Computed values

We ran PET-OMat-S (machine-learned potential) on the point defect $\mathrm{Fe_{Co}}$ in AlCoMo$_3$Nb$_3$ (R3) (1/4 substitution) and found that its substitution energy is 0.1 eV. We ran AM05 on the point defect $\mathrm{Sb_{Ge}}$ in GeHf$_2$ (I4/mcm) (1/8 substitution) and found that its near-Fermi-level density of states (DOS, window half-width ≈ 0.4 eV) is 0.433 states/eV per atom. When As$_2$BaHf (C2/m) is calculated with PET-OMat-S (machine-learned potential), the modulus of rigidity (Hill average) is 37.51 GPa, the aggregate Young's modulus Y (VRH) is 94.34 GPa, the polycrystalline Poisson's ratio ν (Hill average) is 0.258, the longitudinal sound velocity v$_l$ (polycrystalline) is 4.003 km/s, the v$_t$ (polycrystal) is 2.287 km/s and the Θ$_D$ (elastic) is 252.3 K. When SnS$_2$ (stannic sulfide) (R$\bar{3}$m) is calculated with LDA, the computed band gap is 1.3 eV. In experiments on SnS2 (2H polytype, hexagonal layered, P-3m1), the band gap is 2.48 eV (single crystal, 0 K, FTIR optical absorption). We ran PBEsol on a (010)-oriented surface of CuFe$_5$Ni$_6$ (Cmmm) (5.3 Å thick) and found that its computed band gap is 0.0 eV. We ran LDA on NpO (Fm-3m) and found that its largest local magnetic moment (spin contribution) is 2.900 μB. We ran PBEsol on a thin film exposing the (001) face of CsLiPbSe$_2$ (film thickness ~10 Å, plane indexed on the ordered lattice, Rb replacing the outermost Cs atoms) and found that its IP is 3.9 eV. When a (11$\bar{2}$0)-oriented surface of ordered K$_{1.5}$Na$_{1.5}$Bi (P3m1) (11.3 Å thick) is calculated with PBEsol, the IP is 3.0 eV.